Computed values

Compound & Space group & Case & Functional & Remark & Result & experiment \\
\hline
ZrTa & P-3m1 & - & PET-OMAD-S (machine-learned potential) & - & formation energy 0.20 eV per atom & - \\
BiSb3Se6 & R3m & - & LDA & - & elastic constant C44 36.31 GPa & - \\
beta-Li2SO4 & - & -0.75% uniaxial deformation along [010] & r2SCAN+D3(BJ) & - & electron effective mass 0.63 electron masses & - \\
rock-salt CdTe & Fm-3m, No. 225 & - & LDA & - & volume 26.3 Å³ per atom & CdTe (F-43m): volume 34.01 Å³/atom (diffraction) \\
GdAu3Ge & P4/nmm, No. 129 & - & PBE+U & - & lattice constant a 6.070 Å; lattice constant c 5.718 Å & - \\
Hf4NbN5 & Immm, No. 71 & - & PBEsol & - & density of states within about 0.2 eV of the Fermi level 0.345 states/eV per atom & - \\
NiNbS4 & P-6m2 & - & r2SCAN+rVV10 & - & density of states within about 0.2 eV of the Fermi level 0.501 states/eV per atom & - \\
ZrTa2C3 & P-3m1, No. 164 & +0.8% uniaxial deformation along [0001] & r2SCAN+SOC & - & density of states within about 0.2 eV of the Fermi level 0.278 states/eV per atom; energy relative to the unstrained cell 1.042 meV/atom; uniaxial stress, positive in tension 3.709 GPa & - \\
stannite Cu2CdSnS4 & - & - & PBE & - & volume 21.9 Å³ per atom & - \\
Cs2MnTe2 & Ibam, No. 72 & - & LDA & - & largest spin moment on one atom 4.682 μB & - \\
W4SeTe7 & P3m1 & - & LDA & doubtful & electron effective mass 0.46 electron masses & - \\
SnSe & - & sheet, in the GeSe lattice & HSE06 & - & electron affinity 2.98 eV & - \\
ordered GaP0.8As0.2 & R3m, No. 160 & - & PET-OMAD-S (machine-learned potential) & - & formation energy -0.38 eV per atom & - \\
ordered Ga0.5Al0.5P & R3m, No. 160 & (11-20)-plane biaxial strain: +1% & PBE+D3(BJ) & - & hole mass (harmonic mean over directions) 0.285 m_e & - \\
CaZn3O4 & Pmm2, No. 25 & - & MACE-MPA-0+D3(BJ) (machine-learned potential) & - & volume 13.3 Å³ per atom & - \\
ordered Ge0.5Si0.5O2 & I4_1md, No. 109 & - & PBEsol & - & lattice constant a 6.096 Å; lattice constant c 5.576 Å; density 5.280 g/cm³; mean distance to the nearest neighbour 1.791 Å; shortest distance from Ge to its first shell of neighbours 1.870 Å; longest distance from Ge to its first shell of neighbours 1.881 Å & - \\
InGe & F-43m, No. 216 & - & SevenNet-0 (machine-learned potential) & - & formation energy 0.16 eV per atom & - \\
NaMnF4 & P21/c & - & r2SCAN & - & largest spin moment on one atom 3.780 μB & ordered moment 3.52 μB (for Mn, 4 K, neutron powder diffraction) \\
ZrTiSe4 & I-4m2 & - & LDA & - & density of states within about 0.2 eV of the Fermi level 0.280 states/eV per atom & - \\
fcc Ni & - & - & PBE+rVV10L & - & elastic constant C12 166.1 GPa; elastic constant C44 136.4 GPa; largest spin moment on one atom 0.626 μB & C12 153 GPa (298 K), C44 124.7 GPa (fcc), ordered moment 0.62 μB (for Ni, neutron scattering) \\
CdSnSe2Te & R3m & - & LDA & doubtful: it includes the strain energy of another functional's geometry & formation energy -0.25 eV per atom & - \\
tetragonal PbTiO3 & - & - & MACE-MPA-0+D3(BJ) (machine-learned potential) & - & volume 13.4 Å³ per atom & volume 12.62 Å³/atom (298 K, diffraction) \\
TaMoC2 & P4/mmm, No. 123 & - & PBEsol & - & lowest optical phonon at the zone centre (negative if imaginary) 144.8 cm⁻¹ & - \\
TlGaS2 & I4/mcm, No. 140 & - & GLLB-SC & - & electron effective mass 0.34 electron masses & - \\